{"compound": "GeSiO4", "space_group": "Pmn21", "method": "rigid-ion Morse (force field)", "cell volume per atom [Å3/atom]": 9}
{"compound": "Pt4SeS7", "space_group": "P3m1", "method": "PBE+D3(BJ)", "remark": "doubtful: it relaxed to a cell whose proportions differ from the given one's by over 8%", "cell volume per atom [Å3/atom]": 18}
{"compound": "ReVSe2S2", "system": "nanosheet", "method": "DFT (PBEsol)", "remark": "doubtful", "electron affinity (EA) [eV]": 4.2}
{"compound": "W2S3Te", "space_group": "P3m1", "system": "neutral copper in an interstitial position, 24-atom supercell", "method": "PBE+D3(BJ)", "remark": "doubtful", "net μ_spin per cell [μ_B]": 0.237, "highest spin magnetic moment among all atomic sites [μ_B]": 0.058}
{"compound": "orthorhombic ZnGeN2", "space_group": "Pna21", "system": "(100) surface, 8.2 Å film", "method": "DFT (LDA)", "IP [eV]": 5.9}
{"compound": "beta-Ga2O3(1 1 0) slab", "system": "d_slab = 12.0 Å", "method": "DFT (PBE)", "film thickness (nucleus to nucleus) [Å]": 11.39}
{"compound": "Co3Se4(0 0 1) slab", "space_group": "C2/m", "system": "d_slab = 5.3 Å", "method": "DFT (LDA)", "remark": "doubtful: it includes the strain energy of another functional's geometry", "γ_surf [J/m^2]": 1.2}
{"compound": "Ta3WN4", "space_group": "Imm2", "method": "DFT (r2SCAN)", "unit-cell parameter a [Å]": 2.930, "unit-cell parameter b [Å]": 11.51, "cell parameter along the c axis [Å]": 5.058, "ρ [g/cm³]": 15.24, "average nearest-neighbor distance ⟨d_NN⟩ [Å]": 2.212, "minimum interatomic distance [Å]": 2.206}
{"compound": "BeZn3S3Se", "space_group": "R3m", "system": "(11-20) surface, 9.4 Å film", "method": "PET-MAD-S 1.6 (machine-learned potential)", "γ_surf [J/m^2]": 0.4}
{"compound": "ScGa2N3", "space_group": "P63mc", "system": "arsenic at the nitrogen position (next to 3 Ga and 1 Sc), 1 out of 24", "method": "SevenNet-l3i5 (machine-learned potential)", "substitutional energy [eV]": 1.9}
{"compound": "SnCd2SiO6", "space_group": "R3", "method": "AM05", "energy relative to the composition-weighted average of CdSnO3 and CdSiO3 in their R32 forms [meV atom⁻¹]": -16.63}
{"compound": "SiS2", "system": "nanosheet", "method": "hybrid DFT (HSE06)", "IP [eV]": 7.4}
{"compound": "AlN", "space_group": "Fm-3m", "system": "(110) surface, 4.3 Å film", "expt.": "AlN (F-43m): smallest direct gap 5.93 eV (film, spectroscopic ellipsometry)", "method": "DFT (PBEsol)", "remark": "doubtful: the gap is so narrow that the bands may be crossed or inverted", "theoretical smallest direct gap [eV]": 0.016}
{"compound": "3C-GaP", "expt.": "band gap 2.25 eV (zincblende, 300 K)", "method": "hybrid DFT (HSE06)", "theoretical electronic band gap [eV]": 2.4}
{"compound": "ScNbN2Br2", "system": "C substituting for N (site 2 of 2) in a sheet, 25% C", "method": "DFT (PBE)", "remark": "doubtful: the moment doesn't fit the electron count, so bands are partly filled on this k-mesh", "net μ_spin per cell [μ_B]": 0.519, "highest spin magnetic moment among all atomic sites [μ_B]": 0.200}
{"compound": "Ti2SrBaO6", "space_group": "Cm", "system": "scandium at the titanium position (site 1 of 2), 1 out of 6", "method": "LAK", "remark": "doubtful: it includes the strain energy of another functional's geometry", "substitutional energy [eV]": 1.6}
{"compound": "Ti4ZrHf3Si8", "space_group": "Pm", "system": "neutral silicon vacancy (site 6 of 8), 32-atom supercell", "method": "DFT (PBEsol)", "average outward breathing displacement of the defect's nearest neighbours [Å]": -0.036, "maximum host-atom displacement [Å]": 0.086}
{"compound": "ZnNaP(1 0 0) slab", "space_group": "P4/nmm", "system": "d_slab = 8.0 Å", "method": "PBE+D3(BJ)", "electron affinity (EA) [eV]": 2.9}
{"compound": "AgAlTe2", "space_group": "Pm", "system": "Cd substituting for Ag (site 2 of 4), 1 in 8", "method": "DFT (PBE)", "DOS within ~0.4 eV of E_F [states/eV per atom]": 0.429}
{"compound": "HfGe2", "space_group": "Cmcm", "system": "(001) surface, 7.5 Å film", "method": "MACE-MPA-0 (machine-learned potential)", "γ_surf [J/m^2]": 1.4}
{"compound": "SnSi3O8", "space_group": "C2", "method": "DFT (LDA)", "cell volume per atom [Å3/atom]": 13}
{"compound": "NbWS2Se2", "space_group": "P3m1", "method": "DFT (r2SCAN)", "remark": "doubtful", "DOS within ~0.4 eV of E_F [states/eV per atom]": 0.366}
{"compound": "ZnMg3O4", "space_group": "Pm-3m", "system": "silver at the zinc position, 1 out of 4", "method": "PET-OMat-S+D3(BJ) (machine-learned potential)", "substitutional energy [eV]": 3.6}
{"compound": "TiBeCTe", "space_group": "R3m", "system": "neutral tellurium vacancy, 28-atom supercell", "method": "DFT (PBEsol)", "DOS within ~0.4 eV of E_F [states/eV per atom]": 0.456}
{"compound": "Al5P2As3", "space_group": "R3m", "system": "lead at the aluminum position (site 2 of 5), 1 out of 20", "method": "HSE03", "remark": "doubtful", "net μ_spin per cell [μ_B]": 0.246, "highest spin magnetic moment among all atomic sites [μ_B]": 0.005}
{"compound": "α-CdSO4", "space_group": "Pmn21", "system": "(100) surface, 6.5 Å film", "method": "DFT (r2SCAN)", "electron affinity (EA) [eV]": 4.3}
{"compound": "CoFeNb8Si2", "space_group": "P422", "method": "DFT (PBE)", "ρ [g/cm³]": 7.870, "average nearest-neighbor distance ⟨d_NN⟩ [Å]": 2.568, "unit-cell parameter a [Å]": 6.178, "cell parameter along the c axis [Å]": 5.054, "average distance from Fe to its 10 nearest neighbors [Å]": 2.576, "average distance from Co to its 10 nearest neighbors [Å]": 2.578}
{"compound": "InAlAs2", "space_group": "P1", "system": "neutral In vacancy (site 2 of 3), 24-atom cell", "method": "hybrid DFT (HSE06)", "remark": "doubtful", "net μ_spin per cell [μ_B]": 0.500, "highest spin magnetic moment among all atomic sites [μ_B]": 0.177}
{"compound": "GaIn3Sb4", "space_group": "Cm", "method": "DFT (PBE)", "wavenumber of the lowest-lying optical phonon at the Brillouin zone centre (negative if imaginary) [1/cm]": 32.81}
{"compound": "NiCoRu(11-20) slab", "space_group": "P3m1", "system": "d_slab = 6.4 Å", "method": "DFT (r2SCAN)", "remark": "doubtful", "workfunction [eV]": 4.5}
{"compound": "wurtzite BP(10-10) slab", "system": "d_slab = 11.0 Å", "method": "HSE06+D3(BJ)", "electron affinity (EA) [eV]": 4.2}
{"compound": "calcite CaCO3", "space_group": "R-3c", "system": "neutral O vacancy, 40-atom cell, from the pure elements", "method": "DFT (LDA)", "remark": "doubtful: it includes the strain energy of another functional's geometry", "formation enthalpy [eV]": 5.5}